Computed values

## (001) tetragonal YHfN₂ surface (P4/mmm)
r2SCAN results
γ_surf: 1.37 J m⁻²

## monoclinic BiCuF₈ (P2₁/c)
HSE06+D3 results
computed minimum direct band gap: 3.56 eV
computed SOC-corrected band gap: 3.55 eV
calculated density: 5.13 g/cc
energy above the lowest-energy combination of other phases: 13 meV per atom

## hexagonal Ni2In (P63/mmc), (10-10) surface, no spin
r2SCAN results
remark: perhaps lowered by a distortion
γ_surf: 1.36 J m⁻²

## (101) monoclinic PrCoSn₂ surface (P2₁/m)
r2SCAN results
work function φ: 3.42 eV

## trigonal MgAl₂CS₂ (P3̄m1)
r2SCAN+rVV10 results
compression modulus: 108 GPa

## (0001) hexagonal ordered GaTe₀.₇₅Se₀.₂₅ surface (P6₃/mmc)
r2SCAN+rVV10 results
γ_surf: 0.12 J m⁻²

## Zn5S3F4 (P21212)
r2SCAN+rVV10 results
static dielectric constant for point-charge screening: 8.8

## Y4Cu33 (P-3m1), (0001) surface, slab: large
r2SCAN results
H adsorption energy (r2SCAN): -0.35 eV
S adsorption energy (r2SCAN): -1.30 eV
r2SCAN adsorption energy of H relative to that of S: 0.95 eV

## rhombohedral MoSi₆₂N (R3m)
r2SCAN results
cell volume per atom: 19.8 Å³ per atom

## cubic Pd₄Al₃Ge (Im3̄m)
r2SCAN results
Wulff-averaged surface energy: 0.99 J m⁻²
flatness of the equilibrium crystal habit: 1
elongation of the Wulff polyhedron: 1
formation energy of a 5-nanometer particle: -0.561 eV atom⁻¹

## tetragonal Be₄Sb₂Te₃ (P4̄m2)
r2SCAN results
cell volume per atom: 24.7 Å³ per atom

## tetragonal YSc₄SbAs₄ (I4/m), face: (0 0 1)
r2SCAN results
area fraction of {001} facets in the Wulff shape: 38 %

## Y2SnSb (R-3m)
r2SCAN results
cell volume per atom: 30.0 Å³ per atom

## orthorhombic YZrNi₂ (Pmn2₁)
r2SCAN results
formation energy per atom: -0.40 eV atom⁻¹

## tetragonal ZrCuGe₂ (P4/nmm)
r2SCAN results
calculated density: 7.55 g/cc
energy above the lowest-energy combination of other phases: -15 meV per atom
atomization energy per atom: 4.84 eV atom⁻¹
DOS(E_F): 0.40 per eV per atom

## (111) monoclinic Pr₂Tm₃Ru₂ surface (C2/c)
r2SCAN results
γ_surf: 1.06 J m⁻²

## monoclinic Tl₂Sc₄O₇ (C2/m)
r2SCAN+rVV10 results
cell volume per atom: 14.0 Å³ per atom

## monoclinic Ga₁₄Se₁₉ (C2)
r2SCAN+rVV10 results
formation energy per atom: -0.65 eV atom⁻¹

## rhombohedral Pd₃Pb₃Bi₄ (R3̄)
r2SCAN+rVV10 results
net magnetic moment μ: 0.00 μ_B/atom

## scheelite-type hafnium orthosilicate (I4₁/a)
PBE0 results
net magnetic moment μ: 0.00 μ_B/atom

## AgGaSi3H2Br2Cl (P-1)
HSE06 results
computed E_gap: 2.82 eV

## spinel disodium tungstate
HSE06 results
cell volume per atom: 13.7 Å³ per atom
experiment: volume 13.59 Å³/atom (298 K, diffraction)

## triclinic Bi₄Nb₁₀WTcO₃₆ (P1̄)
HSE06 results
computed E_gap: 2.60 eV

## tetragonal NiPd₃S₄ (P4₂/m)
r2SCAN results
cell volume per atom: 16.7 Å³ per atom

## (001) monoclinic SrTaN₂ surface (P2₁/m)
r2SCAN+rVV10 results
γ_surf: 0.81 J m⁻²

## tetragonal ZnHfTe (P4/nmm)
r2SCAN+rVV10 results
calculated density: 9.72 g/cc
energy above the lowest-energy combination of other phases: 273 meV per atom
atomization energy per atom: 3.99 eV atom⁻¹
DOS(E_F): 0.80 per eV per atom

## SrMg5Zn12N12 (P-31m)
HSEsol results
net magnetic moment μ: 0.00 μ_B/atom

## (213̄1) hexagonal LiPb₃SiSe₄I₃ surface (P6₃)
r2SCAN results
remark: perhaps lowered by a distortion
γ_surf: 0.22 J m⁻²

## (010) orthorhombic ordered LiSrSb₀.₇₅As₀.₂₅ surface (Pmn2₁)
r2SCAN+rVV10 results
ionization energy: 2.40 eV

## trigonal Mg₃Sc₆Hf₂Te₁₆ (P3̄m1)
HSE06 results
computed E_gap: 1.13 eV

## monoclinic (COS)(CO₂)₅ (Pc)
HSE06 results
computed E_gap: 6.12 eV

## 2H-vanadium diselenide (P6₃/mmc)
r2SCAN+rVV10 results
compression modulus: 43 GPa
experiment: VSe2 (1T trigonal, P-3m1): bulk modulus 46.5 GPa (300 K, high-pressure powder x-ray diffraction)